According to r2SCAN + SOC, Tl3Hg2ZnF9 [P-3m1, no. 164] has an Eg (r2SCAN+SOC) of 2.72 eV.
At the r2SCAN + SOC level, SrCuScS3 [Cmcm, no. 63] shows an Eg (r2SCAN+SOC) of 1.15 eV. When it is measured, the band gap is 2.24 eV (powder, diffuse reflectance).
At the r2SCAN + SOC level, Sr2ZnSi2O7 (strontium zinc silicate) [P-421m, no. 113] shows an Eg (r2SCAN+SOC) of 4.59 eV.
At the r2SCAN + SOC level, NOCl (nitrosyl chloride) [P21/c, no. 14] shows an Eg (r2SCAN+SOC) of 1.83 eV.